Relaxed structures from a DFT study of Cd on Te's site in TeO2 (P41212)

They can include metastable forms and reference structures, such as a clean host or a free molecule. Learned potentials proposed many of the starting structures, and made any amorphous part.

A periodic cell (1 Cd, 64 O and 31 Te atoms), relaxed in r2SCAN with forces of up to 0.11 eV/Å left:
96
Lattice="0 9.6885 -7.7035 9.6885 0 -7.7035 -9.6885 0 -7.7035" pbc="T T T"
O -1.383 8.957 -20.93
O 1.108 8.094 -19.778
Te -0.267 9.489 -19.558
O -1.71 6.017 -18.747
O -0.676 8.607 -17.975
O 4.062 8.467 -17.874
Te -2.28 7.079 -17.309
Te 2.548 7.051 -17.316
O -3.537 5.563 -16.814
O 1.411 5.365 -16.678
O -1.02 6.635 -15.996
O 3.786 6.573 -15.979
O -5.961 6.654 -15.953
Te -4.718 5.05 -15.395
Te 0.155 4.93 -15.344
O 6.437 8.363 -14.97
O -3.11 3.76 -14.885
O -7.976 8.488 -14.948
O 1.752 8.482 -14.912
O -2.984 8.555 -14.903
O 1.439 3.369 -14.693
O 5.442 5.963 -14.004
O -4.201 6.175 -14.013
O 0.732 6.043 -13.942
Te -2.545 2.587 -13.53
Te 6.972 7.24 -13.548
Te -7.423 7.477 -13.515
Te 2.297 7.426 -13.442
Te -2.519 7.476 -13.442
Te 2.278 2.545 -13.21
O 0.62 0.942 -13.031
O 3.522 4.13 -12.974
O -6.155 9.068 -12.998
O 3.564 9.056 -13.007
O -6.107 4.146 -12.93
O -1.215 4.183 -12.925
O -1.284 8.982 -12.859
O -3.664 3.093 -12.094
O 5.941 3.095 -12.14
O 5.931 7.854 -12.107
O -3.742 7.98 -12.081
O 1.173 7.951 -12.035
O 1.259 3.268 -11.811
Te 4.684 4.708 -11.573
Te -5.004 9.542 -11.579
Te 4.71 9.579 -11.601
Te -4.93 4.719 -11.548
Te -0.142 4.81 -11.514
Te -0.129 9.615 -11.458
O -6.412 1.309 -11.179
O -1.46 1.273 -11.217
O 3.094 1.296 -11.072
O -6.613 6.009 -11.074
O 3.112 6.035 -11.046
O -1.733 6.122 -11.037
O 4.131 8.51 -10.162
O 4.17 3.631 -10.135
O 8.989 3.559 -10.082
O -5.362 3.716 -10.055
O -0.718 3.714 -10.077
O -0.644 8.512 -10.004
Te -2.175 2.281 -9.702
Te -7.227 2.114 -9.643
Te 2.546 2.327 -9.586
Te 7.368 2.253 -9.567
Te -2.283 7.191 -9.578
Te 2.554 7.174 -9.635
O 6.075 0.609 -9.162
O -3.507 0.669 -9.186
O 1.352 0.654 -9.167
O -3.477 5.536 -9.093
O 1.288 5.57 -9.053
O -6.018 1.598 -8.261
O -1.068 1.75 -8.304
O 3.736 1.796 -8.219
O -1.137 6.68 -8.171
O 8.384 1.714 -8.109
Te -4.668 0.133 -7.788
Te 0.21 0.129 -7.751
Te -4.716 4.908 -7.833
Te 4.937 0.138 -7.733
Te 0.15 5.034 -7.647
O -3.058 3.636 -7.281
O 1.739 3.752 -7.125
O -4.171 1.265 -6.352
O 5.587 1.232 -6.338
O 0.707 1.257 -6.348
O 0.648 6.138 -6.203
Te -2.596 2.534 -5.818
Te 2.314 2.59 -5.749
O -1.285 4.136 -5.235
O 1.135 3.033 -4.335
Te -0.149 4.637 -3.822
O -1.744 1.159 -3.3
O 1.264 0.677 -1.761
Cd -0.015 0.01 -0.028

A periodic cell (1 Cd, 32 O and 15 Te atoms), relaxed in HSE06 with forces of up to 0.10 eV/Å left:
48
Lattice="-9.6885 0 0 0 -9.6885 0 -4.8443 -4.8443 7.7035" pbc="T T T"
Cd -9.589 -9.545 0.088
O -7.965 -1.228 0.401
O -3.13 -5.965 0.502
O -3.247 -1.268 0.455
O -8.193 -6.264 0.728
O -4.195 -8.394 1.344
O -8.905 -3.654 1.421
O -4.291 -3.638 1.366
Te -2.743 -2.403 1.847
Te -2.604 -7.122 1.884
Te -7.443 -2.22 1.852
Te -7.353 -7.064 2.208
O -1.443 -10.424 2.251
O -9.073 -8.79 2.41
O -10.887 -5.569 2.417
O -6.183 -10.311 2.453
O -6.1 -5.597 2.508
O -8.637 -11.349 3.229
O -3.807 -11.518 3.287
O -3.658 -6.597 3.336
Te -9.959 -9.909 3.561
O -8.416 -6.456 3.61
Te -9.87 -4.918 3.84
Te -5.019 -9.884 3.851
Te -4.96 -4.952 3.946
O -11.166 -8.435 4.196
O -11.368 -3.514 4.206
O -6.488 -8.435 4.385
O -6.568 -3.739 4.421
O -10.183 -10.676 5.187
O -5.553 -10.96 5.272
O -10.524 -5.953 5.276
O -5.43 -6.073 5.352
Te -12.143 -12.398 5.726
Te -11.89 -7.455 5.689
Te -7.143 -12.329 5.84
Te -7.036 -7.375 5.841
O -13.354 -4.099 5.941
O -13.105 -9.13 6.347
O -8.289 -8.962 6.301
O -8.491 -4.179 6.261
O -10.927 -12.882 7.089
O -10.737 -7.934 7.062
O -5.883 -7.943 7.208
O -6.144 -12.843 7.302
Te -9.513 -9.563 7.569
Te -9.632 -14.37 7.667
Te -14.331 -9.573 7.701

A periodic cell (1 Cd, 32 O and 15 Te atoms, charge -2), relaxed in HSE06 with forces of up to 0.22 eV/Å left:
48
Lattice="-9.6885 0 0 0 -9.6885 0 -4.8443 -4.8443 7.7035" pbc="T T T"
Cd -9.542 -9.542 0
Te -9.519 -4.74 0.02
Te -4.665 -4.665 0
O -7.96 -1.307 0.448
O -3.108 -5.971 0.549
O -3.053 -1.098 0.501
O -8.1 -6.099 0.565
O -4.19 -8.384 1.367
O -8.975 -3.658 1.45
O -4.122 -3.514 1.369
O -9.006 -8.413 1.776
Te -2.567 -7.134 1.917
Te -7.434 -2.303 1.892
Te -2.524 -2.214 1.908
Te -7.563 -7.241 1.999
O -10.939 -10.341 2.43
O -10.852 -5.602 2.42
O -6.067 -5.473 2.435
O -6.128 -10.353 2.455
O -8.549 -11.451 3.293
O -3.687 -11.404 3.296
O -3.639 -6.565 3.338
O -8.42 -6.498 3.514
Te -5.001 -4.953 3.847
Te -9.798 -9.844 3.86
Te -5 -9.844 3.852
Te -9.814 -4.97 3.853
O -11.342 -3.575 4.19
O -11.41 -8.481 4.365
O -6.559 -8.53 4.409
O -6.607 -3.704 4.41
O -5.508 -10.971 5.25
O -10.318 -10.91 5.269
O -5.498 -6.094 5.275
O -10.446 -6.007 5.286
Te -12.085 -12.406 5.705
Te -7.146 -12.279 5.813
Te -11.977 -7.41 5.786
Te -7.059 -7.367 5.795
O -13.257 -4.162 5.928
O -13.228 -9.032 6.337
O -8.358 -8.967 6.335
O -8.503 -4.129 6.255
O -10.944 -12.944 7.14
O -10.814 -7.95 7.155
O -5.943 -7.897 7.203
O -6.152 -12.804 7.258
Te -9.584 -14.362 7.683

A periodic cell (1 Cd, 32 O and 15 Te atoms, charge -1, net moment 1 μB), relaxed in HSE06 with forces of up to 0.15 eV/Å left:
48
Lattice="-9.6885 0 0 0 -9.6885 0 -4.8443 -4.8443 7.7035" pbc="T T T"
Cd -9.562 -9.538 0.046
Te -9.508 -4.755 0.012
O -7.955 -1.287 0.399
O -3.13 -5.975 0.53
O -3.128 -1.176 0.482
O -8.249 -6.293 0.689
O -4.196 -8.397 1.356
O -8.916 -3.686 1.438
O -4.183 -3.571 1.371
Te -2.604 -7.133 1.911
Te -7.42 -2.276 1.851
Te -2.601 -2.285 1.884
O -9.011 -8.645 2.086
Te -7.507 -7.231 2.152
O -10.989 -10.347 2.309
O -6.132 -10.34 2.448
O -10.891 -5.586 2.432
O -6.167 -5.583 2.509
O -8.576 -11.373 3.221
O -3.709 -11.435 3.302
O -3.687 -6.588 3.332
O -8.473 -6.547 3.601
Te -9.824 -9.814 3.67
Te -5.001 -9.863 3.853
Te -5.033 -4.973 3.876
Te -9.863 -4.948 3.857
O -11.367 -3.567 4.202
O -11.308 -8.411 4.252
O -6.541 -8.481 4.391
O -6.616 -3.709 4.407
O -10.342 -10.807 5.153
O -5.53 -10.963 5.258
O -5.491 -6.075 5.33
O -10.512 -5.961 5.306
Te -12.104 -12.393 5.717
Te -11.934 -7.43 5.741
Te -7.161 -12.296 5.829
Te -7.055 -7.378 5.828
O -13.323 -4.092 5.948
O -8.316 -8.993 6.318
O -8.5 -4.157 6.254
O -13.133 -9.125 6.374
O -10.924 -12.92 7.114
O -10.757 -7.937 7.098
O -5.901 -7.933 7.199
O -6.159 -12.833 7.275
Te -9.506 -9.534 7.645
Te -9.614 -14.37 7.673

A periodic cell (1 Cd, 32 O and 15 Te atoms), relaxed in DD-RSH-CAM with forces of up to 0.26 eV/Å left:
48
Lattice="-9.6885 0 0 0 -9.6885 0 -4.8443 -4.8443 7.7035" pbc="T T T"
Cd -9.562 -9.51 0.105
O -7.971 -1.218 0.42
O -3.141 -5.943 0.528
O -3.261 -1.244 0.484
O -8.178 -6.226 0.75
O -4.185 -8.372 1.312
O -4.291 -3.62 1.337
O -8.902 -3.636 1.399
Te -2.625 -7.103 1.877
Te -2.785 -2.385 1.85
Te -7.473 -2.207 1.856
Te -7.368 -7.029 2.211
O -1.493 -10.444 2.308
O -9.101 -8.795 2.408
O -10.914 -5.581 2.443
O -6.22 -10.326 2.484
O -6.116 -5.603 2.541
O -8.686 -11.338 3.18
O -3.85 -11.521 3.264
O -3.684 -6.583 3.3
Te -9.974 -9.9 3.55
O -8.437 -6.446 3.587
Te -9.894 -4.935 3.835
Te -5.05 -9.914 3.852
Te -4.971 -4.977 3.946
O -11.171 -8.445 4.198
O -11.357 -3.534 4.235
O -6.482 -8.459 4.406
O -6.549 -3.79 4.458
O -5.582 -10.994 5.242
O -10.136 -10.635 5.18
O -10.537 -5.972 5.246
O -5.417 -6.105 5.323
Te -12.118 -12.416 5.738
Te -11.861 -7.473 5.674
Te -7.134 -12.369 5.834
Te -6.999 -7.399 5.84
O -13.33 -4.077 5.982
O -8.479 -4.184 6.278
O -13.077 -9.123 6.37
O -8.233 -8.943 6.355
O -10.693 -7.948 7.004
O -10.894 -12.891 7.063
O -5.831 -7.949 7.174
O -6.147 -12.854 7.283
Te -9.491 -9.546 7.559
Te -9.612 -14.353 7.667
Te -14.304 -9.544 7.692

A periodic cell (1 Cd, 32 O and 15 Te atoms, charge -2), relaxed in DD-RSH-CAM:
48
Lattice="-9.6885 0 0 0 -9.6885 0 -4.8443 -4.8443 7.7035" pbc="T T T"
Cd -9.53 -9.53 0
Te -9.496 -4.719 0.021
Te -4.637 -4.637 0
O -7.975 -1.306 0.481
O -3.054 -1.071 0.535
O -8.113 -6.06 0.598
O -3.112 -5.94 0.579
O -4.177 -8.352 1.332
O -4.113 -3.488 1.345
O -8.975 -3.639 1.43
O -9.013 -8.383 1.74
Te -2.586 -7.103 1.921
Te -7.456 -2.299 1.904
Te -2.547 -2.19 1.912
Te -7.602 -7.223 1.992
O -10.878 -5.607 2.446
O -10.963 -10.356 2.467
O -6.156 -10.37 2.481
O -6.068 -5.47 2.463
O -8.579 -11.436 3.267
O -3.707 -11.39 3.272
O -3.655 -6.557 3.318
O -8.45 -6.491 3.483
Te -5.011 -4.964 3.849
Te -9.809 -9.855 3.856
Te -5.029 -9.874 3.852
Te -9.838 -4.994 3.853
O -11.335 -3.605 4.221
O -6.545 -8.551 4.431
O -11.402 -8.498 4.386
O -6.592 -3.734 4.437
O -5.524 -10.999 5.223
O -10.315 -10.912 5.242
O -5.513 -6.118 5.237
O -10.451 -6.034 5.259
Te -12.067 -12.445 5.712
Te -7.143 -12.299 5.8
Te -11.948 -7.429 5.783
Te -7.034 -7.391 5.792
O -13.227 -4.169 5.964
O -8.483 -4.13 6.274
O -13.197 -9.021 6.372
O -8.332 -8.957 6.359
O -10.904 -12.957 7.107
O -10.784 -7.955 7.124
O -6.151 -12.82 7.223
O -5.916 -7.898 7.169
Te -9.564 -14.34 7.684

A periodic cell (1 Cd, 32 O and 15 Te atoms, charge -1, net moment 1 μB), relaxed in DD-RSH-CAM with forces of up to 0.10 eV/Å left:
48
Lattice="-9.6885 0 0 0 -9.6885 0 -4.8443 -4.8443 7.7035" pbc="T T T"
Te -9.484 -4.732 0.011
Cd -9.545 -9.516 0.055
O -7.955 -1.274 0.415
O -3.139 -1.146 0.505
O -3.137 -5.948 0.558
O -8.268 -6.273 0.731
O -4.188 -8.367 1.323
O -4.164 -3.542 1.345
O -8.91 -3.667 1.416
Te -2.626 -7.112 1.908
Te -7.449 -2.253 1.853
Te -2.625 -2.25 1.883
O -9.038 -8.634 2.092
Te -7.547 -7.221 2.168
O -11.01 -10.344 2.341
O -6.159 -10.353 2.468
O -10.919 -5.599 2.461
O -6.194 -5.612 2.537
O -8.602 -11.342 3.182
O -3.731 -11.42 3.278
O -3.711 -6.578 3.301
O -8.502 -6.546 3.596
Te -9.834 -9.81 3.661
Te -5.031 -9.893 3.852
Te -9.89 -4.969 3.858
Te -5.062 -5.005 3.869
O -11.354 -3.588 4.227
O -11.299 -8.42 4.262
O -6.533 -8.507 4.415
O -6.606 -3.75 4.431
O -10.315 -10.796 5.135
O -5.55 -11 5.226
O -5.492 -6.106 5.299
O -10.525 -5.979 5.285
Te -12.084 -12.423 5.719
Te -11.908 -7.448 5.734
Te -7.146 -12.334 5.819
Te -7.023 -7.404 5.83
O -13.292 -4.091 5.979
O -8.488 -4.154 6.271
O -13.103 -9.12 6.406
O -8.276 -8.978 6.351
O -10.892 -12.926 7.079
O -10.722 -7.947 7.056
O -6.154 -12.842 7.25
O -5.864 -7.944 7.171
Te -9.474 -9.506 7.642
Te -9.593 -14.346 7.673

A periodic cell (32 O and 16 Te atoms), relaxed in DD-RSH-CAM with forces of up to 0.21 eV/Å left:
48
Lattice="-9.6885 0 0 0 -9.6885 0 -4.8443 -4.8443 7.7035" pbc="T T T"
O -7.956 -5.98 0.538
O -3.112 -5.979 0.534
O -7.956 -1.131 0.537
O -3.117 -1.139 0.538
O -8.966 -8.4 1.388
O -4.103 -8.404 1.388
O -4.131 -3.552 1.367
O -8.965 -3.545 1.377
Te -7.444 -7.081 1.932
Te -2.593 -7.077 1.927
Te -7.442 -2.231 1.928
Te -2.601 -2.242 1.934
O -11.009 -10.386 2.492
O -6.151 -10.36 2.475
O -10.998 -5.505 2.483
O -6.16 -5.527 2.481
O -8.569 -11.408 3.304
O -3.746 -11.427 3.295
O -8.58 -6.576 3.297
O -3.733 -6.572 3.292
Te -9.861 -9.854 3.844
Te -5.011 -9.86 3.842
Te -9.859 -5.009 3.848
Te -5.018 -5.016 3.838
O -11.403 -8.526 4.376
O -6.55 -8.535 4.385
O -11.377 -3.67 4.389
O -6.551 -3.692 4.389
O -5.524 -10.959 5.236
O -10.375 -6.107 5.239
O -5.523 -6.113 5.237
O -10.361 -10.94 5.254
Te -11.895 -12.265 5.786
Te -7.058 -12.28 5.783
Te -11.919 -7.437 5.779
Te -7.067 -7.444 5.78
O -13.196 -8.986 6.319
O -8.356 -8.98 6.315
O -13.182 -4.12 6.331
O -8.351 -4.136 6.329
O -5.928 -12.798 7.15
O -10.784 -7.971 7.138
O -5.942 -7.969 7.149
O -10.769 -12.789 7.154
Te -14.319 -14.336 7.691
Te -9.474 -14.347 7.7
Te -14.325 -9.492 7.694
Te -9.488 -9.504 7.684
